Q: What does MS2 give for Hg₄Sn₂Se₅Te in P3m1?
A: The calculated energy band gap is 0.0 eV.

Task: estimate the PET-OMAD-S (machine-learned potential) result for InPt₄Cd₃ in I4/mmm (remark: without LO-TO splitting).
Answer: top zone-centre optical mode 181 1/cm

Task: estimate the r²SCAN result for iron monoboride in Cmcm (-1.2% biaxial strain parallel to (001)).
Answer: longest Fe–X distance (X = first-shell neighbor) 2.156 angstrom and out-of-plane strain normal to (001) 0.723 %

Q: What does vdW-DF2 give for Pb₄Ge₃Sn in P3m1?
A: The density of states within about 0.2 eV of the Fermi energy is 0.416 states/eV per atom.

When unstrained HfO2 (P21/c) is measured, the volume is 11.53 Å³/atom (diffraction).
Task: estimate the PBEsol result for monoclinic hafnium dioxide (+1% biaxial strain parallel to (010)).
Answer: atomic volume 11 Å³ per atom

Task: estimate the PBEsol result for AgW₂Ta₂ in I4/mmm.
Answer: ρλ perpendicular to the c-axis 9.555 10⁻¹⁶ Ω m², ρλ along the c-axis 19.83 10⁻¹⁶ Ω m², νH 0.396, polycrystalline P-wave velocity 4.165 km s⁻¹, transverse elastic wave velocity in the polycrystal 1.728 km s⁻¹ and ΘD (elastic) 227.4 K

Q: What does r2SCAN+D3(BJ) give for CdZn4SeTe4 in Imm2?
A: The calculated energy band gap is 1.5 eV.

Task: estimate the PET-OMAD-S (machine-learned potential) result for Ba₄AsTe₂I in I4/mmm.
Answer: elastic constant C44 9.00 GPa, νH 0.274, polycrystalline P-wave velocity 3.067 km s⁻¹, transverse elastic wave velocity in the polycrystal 1.710 km s⁻¹ and ΘD (elastic) 164.4 K